| Formula | Space group | Case | Theory | Result | observed |
|---|---|---|---|---|---|
| rock-salt BaO | - | - | DFT (PBEsol) | modulus of elasticity in shear (isotropic) 37.6 GPa; polycrystalline Young's modulus E 97.2 GPa; isotropic Poisson ratio ν 0.292; elastic constant C11 136 GPa; elastic constant C12 49.2 GPa; elastic constant C13 49.2 GPa | shear modulus 36.7 GPa, Poisson's ratio 0.282 (rock salt, 280 K, adiabatic, Hill average of single-crystal constants, ultrasonic pulse), C11 125.7 GPa (single crystal, 293 K, ultrasonic), C12 48.1 GPa (single crystal, 293 K, ultrasonic) |
| L12 Pd3Sn | Pm-3m | - | PBE+D3 | mean atomic volume 16 A^3/atom | volume 15.71 Å³/atom (diffraction) |
| Rb2In2(Te4O10)(TeO3)2 | P-1 | - | vdW-DF2 | mean atomic volume 19 A^3/atom | volume 17.27 Å³/atom (298 K, diffraction) |
| PdCrO2 delafossite | - | - | LAK | elastic constant C33 494 GPa; elastic constant C44 44.8 GPa; elastic constant C66 81.1 GPa | - |
| cubic GeTe | - | - | BLYP | high-frequency dielectric constant ε∞ 54.5 | GeTe (R3m): electronic permittivity 36 (295 K) |
| Heusler Ru2MnGe | - | - | PBE+D3 | mean atomic volume 13 A^3/atom | - |
| orthorhombic Cd2SnO4 | - | on the r2SCAN structure | HSE06 with spin-orbit coupling | calculated energy band gap 2.0 eV | - |
| orthorhombic BaV2O6·H2O | No. 19 | - | revPBE+D3 | calculated minimum direct band gap 3.15 eV | - |
| rhombohedral K2Mg(CO3)2 | No. 166 | - | r2SCAN meta-GGA | lattice constant a 5.147 Å; c 17.174 Å | a = 5.155, c = 17.31 Å (298 K, synchrotron powder XRD) |
| karrooite (MgTi2O5) | Cmcm | - | SCAN | lattice constant a 3.723 Å; b-axis length 9.695 Å; c 9.983 Å | a = 3.745, b = 9.728, c = 9.99 Å (diffraction, on the paper's own axes) |
| ilmenite NiTiO3 | No. 148 | - | DFT (PBEsol) | mean atomic volume 10 A^3/atom | volume 10.11 Å³/atom (diffraction) |
| delta′-LiAl3 | - | - | HSE06 hybrid DFT | modulus of elasticity in shear (isotropic) 47.0 GPa; polycrystalline Young's modulus E 114 GPa; isotropic Poisson ratio ν 0.218; elastic constant C11 148 GPa; elastic constant C12 27.8 GPa; elastic constant C13 27.8 GPa | - |
| trigonal EuMg2Sb2 | No. 164 | - | RPBE | magnetization M 1.4 μB per atom | saturation moment per atom 1.4 μB (trigonal CaAl2Si2-type, single crystal, in a saturating field, 1.8 K, isothermal magnetization up to 5.5 T) |
| YCu | Pm-3m | - | B3LYP | ΔHf -0.3 eV atom⁻¹ | formation enthalpy -39 kJ/mol |
| Dy2O3 | Ia-3 | - | rev-vdW-DF2 | mean atomic volume 15 A^3/atom | volume 15.01 Å³/atom (diffraction) |
| monoclinic KEuSiS4 | No. 4 | - | vdW-DF2 | magnetization M 0.9 μB per atom | - |